DFT results

Within BLYP, the (10-11) surface of AlB2-type ScB2 (space group P6/mmm) (10.7 Å film) (remark: doubtful: it includes the strain energy of another functional's geometry) is found to have a surface energy γ of 2.0 J/m^2.
P<sub>S</sub> (site 4 of 5) in a sheet of MoS<sub>5</sub>SeW<sub>2</sub> (1 in 15) was studied in WC (remark: doubtful: the moment doesn't fit the electron count, so bands are partly filled on this k-mesh), where its net μ<sub>spin</sub> per cell equals 0.776 Bohr magnetons and its maximum local spin moment equals 0.156 Bohr magnetons.
Within PET-OMat-S+D3(BJ) (machine-learned potential), neutral Al<sub>i</sub> in Al<sub>4</sub>As<sub>5</sub>Ga (space group Imm2) (30-atom cell, from the pure elements) is found to have a defect formation energy of 3.2 eV.
Within PET-OMat-S (machine-learned potential), neutral V<sub>Si</sub> (10-fold site) in Si<sub>6</sub>Ta<sub>2</sub>Zr (space group C222) (36-atom cell, from the pure elements) is found to have a defect formation energy of 1.9 eV.
Within hybrid DFT (HSE06), an Al<sub>2</sub>AsP(11-20) slab (space group P3m1) (5.9 Å film) is found to have a calculated direct gap E<sub>g</sub>,dir of 2.111 eV.
2H-MoSSe (space group P6<sub>3</sub>mc) was studied in SCAN, where its calculated max. energy gap near E<sub>F</sub> equals 0.938 eV and its calculated gap between the highest occupied and lowest unoccupied levels equals 0.938 eV. In experiments on MoSSe (P3m1), the band gap is 1.96 eV (film, 1 layer, 13 K, scanning tunnelling spectroscopy).
Within DFT-PBEsol, neutral V<sub>C</sub> in C<sub>2</sub>Ga<sub>13</sub> (space group R-3m) (30-atom cell) is found to have a density of states N(E) averaged over approximately E<sub>F</sub> ± 0.4 eV of 0.283 states/eV per atom.
Ba2TiMnO6 (space group Fm-3m) was studied in DFT-PBEsol (remark: not the ground state), where its lattice parameter along the a axis equals 7.835 angstrom.
The (010) surface of W2MoGeSi5 (space group Cm) (6.8 Å film) was studied in DFT-PBEsol, where its surface energy γ equals 2.4 J/m^2.
The (11-20) surface of Ge4Si3C (space group R3m) (3.7 Å film) was studied in DFT (r2SCAN), where its VBM depth below vacuum equals 5.1 eV.
A neutral Si vacancy in CaPd2Si2 (space group I4/mmm) (25-atom cell, from the pure elements) was studied in TPSS (remark: doubtful: it includes the strain energy of another functional's geometry), where its defect formation energy equals 1.8 eV.
Within DFT-PBE, neutral V<sub>Ga</sub> in lithium thiogallate (space group P3m1) (36-atom cell) (remark: doubtful: the moment doesn't fit the electron count, so bands are partly filled on this k-mesh) is found to have a net μ<sub>spin</sub> per cell of 1.5 Bohr magnetons and a maximum local spin moment of 0.679 Bohr magnetons.